Calculated properties

Compound & Symmetry & System & experiment & Theory & Remark & Result \\
\hline
MnRhCoSi & F-43m & -1% biaxial strain in the (001) plane & - & DFT-r2SCAN & - & D(E) averaged from about 0.2 eV below to about 0.2 eV above E$_F$ 0.236 states/eV per atom; average electron speed at the Fermi level 6.753 10⁵ m/s; spin polarisation near the Fermi level 94.55 %; largest local magnetic moment (spin contribution) 3.522 μ_B; M$_{orb}$ for the most magnetic atomic species 0.016 μ_B; strain energy 2.270 meV per atom \\
monoclinic Cu-Ni-Sn compound Cu$_4$NiSn & C2 & lattice parameters set to Cu$_4$AuSn values & - & TM & - & D(E) averaged from about 0.2 eV below to about 0.2 eV above E$_F$ 0.434 states/eV per atom \\
orthorhombic strontium copper oxide (Sr$_2$Cu$_3$O$_5$) & Immm & - & - & DFT-r2SCAN & - & D(E) averaged from about 0.2 eV below to about 0.2 eV above E$_F$ 0.391 states/eV per atom \\
hexagonal Ti-Pd-Ni-Al compound TiPdNiAl & P$\bar{6}$m2 & ε$_{biax}$ = +1% in the (10$\bar{1}$0) plane & - & DFT-r2SCAN & doubtful: the differences between the cells may be largely numerical noise or rounding & D(E) averaged from about 0.2 eV below to about 0.2 eV above E$_F$ 0.690 states/eV per atom \\
tetragonal Hg-Ag-Al compound Hg$_4$AgAl$_3$ & P4/mmm & - & - & DFT-r2SCAN & - & D(E) averaged from about 0.2 eV below to about 0.2 eV above E$_F$ 0.361 states/eV per atom \\
HfTiIr2Co2Ga2 & P-4m2 & on the lattice of HfMnIr2Co2Ga2 & - & HISS & - & D(E) averaged from about 0.2 eV below to about 0.2 eV above E$_F$ 0.195 states/eV per atom; spin polarisation near the Fermi level 99.86 %; largest local magnetic moment (spin contribution) 1.600 μ_B \\
orthorhombic zirconium iron boride (ZrFe$_2$B$_4$) & Immm & lattice parameters set to TaFe$_2$B$_4$ values & - & BEEF-vdW & - & D(E) averaged from about 0.2 eV below to about 0.2 eV above E$_F$ 0.635 states/eV per atom; spin polarisation near the Fermi level -63.24 %; largest local magnetic moment (spin contribution) 1.177 μ_B \\
AuCu3-type lanthanum tristannide & - & - & Young's modulus = 64 GPa (nanoindentation), C11 = 70.5 GPa (295 K, inelastic neutron scattering), C12 = 42 GPa (295 K, inelastic neutron scattering) & DFT-PBEsol & - & D(E) averaged from about 0.2 eV below to about 0.2 eV above E$_F$ 0.653 states/eV per atom; average electron speed at the Fermi level 6.268 10⁵ m/s; Voigt–Reuss–Hill shear modulus 32.13 GPa; Young's modulus E in the Hill approximation 82.43 GPa; elastic constant C$_{11}$ 92.62 GPa; elastic constant C$_{12}$ 48.44 GPa \\
tetragonal Cr$_4$BC & I422 & ε$_{biax}$ = +0.8% in the (001) plane & - & DFT-r2SCAN & - & D(E) averaged from about 0.2 eV below to about 0.2 eV above E$_F$ 0.779 states/eV per atom; strain energy 2.063 meV per atom; average in-plane stress (tensile positive) 4.546 GPa \\
tetragonal Ni-Ag-Ga compound NiAgGa$_4$ & P4/mmm & -3% uniaxial deformation along [001] & - & MS2 & - & D(E) averaged from about 0.2 eV below to about 0.2 eV above E$_F$ 0.331 states/eV per atom \\
trigonal W$_2$VS$_4$Te$_2$ & P3m1 & - & - & HSE06+D3(BJ) & - & D(E) averaged from about 0.2 eV below to about 0.2 eV above E$_F$ 0.079 states/eV per atom; spin polarisation near the Fermi level -73.02 %; largest local magnetic moment (spin contribution) 0.954 μ_B \\
Ta2Re & I4/mmm & on the lattice of Ta2Cr & - & r2SCAN+rVV10 & - & D(E) averaged from about 0.2 eV below to about 0.2 eV above E$_F$ 0.313 states/eV per atom; average electron speed at the Fermi level 8.489 10⁵ m/s \\